Calculated properties

Crystal  Symmetry  System  Method  V/N [A^3/atom]  measured
Pd2Cd3  C2/m  -  r2SCAN+rVV10  17.3  -
Ba3PtO4  C2/m  -  HSEsol  17.9  -
In3Bi  I-42d  -  r2SCAN+rVV10  28.4  -
Cs17LiPr18S36  P3m1  -  HSEsol  30.7  -
Co2As2O5  C2  -  r2SCAN+U  18.2  -
CsPd9Sb4  I4/mcm  no spin  r2SCAN meta-GGA  19.4  -
La3Al5SiO14  P3  -  r2SCAN meta-GGA  12.2  -
1T-cobalt ditelluride  -  -  r2SCAN+rVV10  22.5  CoTe2 (Pnnm): volume 21.60 Å³/atom (diffraction)
CrIr2  Immm  -  r2SCAN meta-GGA  13.8  -
ScHfOs2  Fm-3m  -  r2SCAN meta-GGA  16.7  -
LiScSi  F-43m  -  r2SCAN meta-GGA  20.6  -
Cu7Al2O10  C2/m  -  r2SCANh  10.2  -